Simulation summary

[HSE06@PBE] Rb4PdPtC4 in C2/m, (010) surface, 5.3 Å film: conduction band minimum below the vacuum level = 0.67 eV
[GGA-PBEsol] SSeTi2 in Imm2, orthorhombic, (100) face, 9.9 Å film: mean nearest-neighbour (NN) spacing = 2.463 Å, vertical distance between the film's topmost and bottommost nuclei = 8.966 Å, smallest interatomic separation = 2.398 Å
[r2SCAN+rVV10] Al13Os4 in P-1, Cd substituting for Al (site 7 of 7), 1 in 26 (remark: doubtful: it includes the strain energy of another functional's geometry): substitution energy E_sub = 1.69 eV
[GGA-PBEsol] α-cristobalite GeO2 in P41212: V/N = 14.9 Å³/atom; vs lab value: GeO2 (P42/mnm): volume 9.26 Å³/atom (diffraction)
[GGA-PBEsol] HfN8Si5 in I-4, tetragonal, neutral V_Si defect (site 1 of 2), 28-atom cell: average outward movement of the atoms coordinating the defect site = -0.116 Å, displacement d_max of the most displaced host atom = 0.875 Å
[rev-vdW-DF2] HfPt2S8Sn in C2/m, monoclinic (remark: doubtful: it includes the strain energy of another functional's geometry): formation enthalpy = -0.74 eV per atom
[GGA-PBE] C6GePbSi6Sn2 in Pm, monoclinic: electronic density of states near the Fermi level (within about 0.4 eV) = 0.177 states/eV per atom
[GGA-PBEsol] FeCo3Pd2 in P3m1: unit-cell parameter a = 2.600 Å, c = 24.84 Å
[GGA-PBEsol] platinum dibismuthide in I4/mmm, tetragonal, neutral V_Bi defect, 27-atom cell: electronic density of states near the Fermi level (within about 0.4 eV) = 0.363 states/eV per atom
[PET-OMAD-S (machine-learned potential)] silica in P2_1, monoclinic, (100) face, 13.0 Å film: surface formation energy = 1.67 J/m²; vs lab value: SiO2 (amorphous): mean surface energy 0.27 J/m² (surface enthalpy)
[WC] In2Ga4Se3Te2S, sheet (remark: doubtful): conduction band minimum below the vacuum level = 3.64 eV
[r2SCAN+rVV10] AsBi3Sb4Se6Te6 in Pm, monoclinic (remark: doubtful: it includes the strain energy of another functional's geometry): ΔE_mix vs. Cm Bi2Sb2Se3Te3 and Cm As2Sb2Se3Te3 = 10.02 meV per atom
[PET-OMAD-S (machine-learned potential)] MoN2Ta in P3m1, trigonal: modulus of rigidity (Hill average) = 209.0 GPa, Hill-averaged Young's modulus = 518.3 GPa, C11 = 559.5 GPa, C12 = 201.1 GPa, C13 = 191.7 GPa, C33 = 715.5 GPa
[GGA-PBEsol] O5SbTa in Pm, monoclinic, W_Sb defect, 1 in 4: calculated largest energy gap near the Fermi level = 1.088 eV, calculated HOMO-LUMO energy gap ΔE_HL = 0.000 eV
[GGA-PBE] GaNaSe2 in I4/mcm, tetragonal, (101) face, 7.4 Å film: mean nearest-neighbour (NN) spacing = 2.530 Å, vertical distance between the film's topmost and bottommost nuclei = 6.314 Å, smallest interatomic separation = 2.276 Å
[LAK] NbO8Ti3 in Pmm2, orthorhombic, neutral V_Ti defect (site 1 of 3), 24-atom cell, from the pure elements (remark: doubtful: it includes the strain energy of another functional's geometry): E_f = 9.79 eV
[HSE06@PBE] Al5As4P in Cm, monoclinic, (010) face, 6.0 Å film: calculated E_g = 0.93 eV
[GGA-PBEsol] MoTa2W in Immm, orthorhombic, (010) face, 6.9 Å film: mean nearest-neighbour (NN) spacing = 2.723 Å, vertical distance between the film's topmost and bottommost nuclei = 4.635 Å, smallest interatomic separation = 2.689 Å
[r²SCAN] lanthanum oxide in P6/mmm, hexagonal, F_O defect, 1 in 18: calculated largest energy gap near the Fermi level = 1.955 eV, calculated HOMO-LUMO energy gap ΔE_HL = 0.000 eV; vs lab value: undoped La2O3 (P-3m1): band gap 5.4 eV (single crystal, optical absorption edge)
[GGA-PBEsol] Al5AsP4 in Imm2, orthorhombic: formation enthalpy = -0.55 eV per atom
[LAK] AlCu in P-1, triclinic, neutral V_Al defect (next to 3 Al and 8 Cu), 30-atom cell, Al-rich (remark: doubtful: it includes the strain energy of another functional's geometry): E_f = 1.56 eV
[GGA-PBEsol] Al5As6In in Cm, monoclinic, (010) face, 6.1 Å film: surface formation energy = 0.84 J/m²
[PET-OMat-S (machine-learned potential)] GeSi3Sn2 in Imm2, orthorhombic: V/N = 25.8 Å³/atom
[MEAM (force field)] NiPt in R-3m, rhombohedral, (11-20) face, 6.8 Å film: surface formation energy = 2.08 J/m²